{"compound": "ordered Si0.5Sn0.5", "space_group": "P63mc", "method": "HSE06@PBE", "calculated minimum direct band gap [eV]": 0.706}
{"compound": "GdRu2Si2", "space_group": "I4/mmm", "method": "r2SCAN+rVV10", "density of states N(E) averaged over approximately EF ± 0.2 eV [states/eV per atom]": 0.473, "spin polarization near EF [%]": -10.07, "maximum spin magnetic moment on a single atom [μ_B]": 6.833, "measured": "ordered moment = 6.98 μB (for Gd, at 5 K, by neutron diffraction, on a powder)"}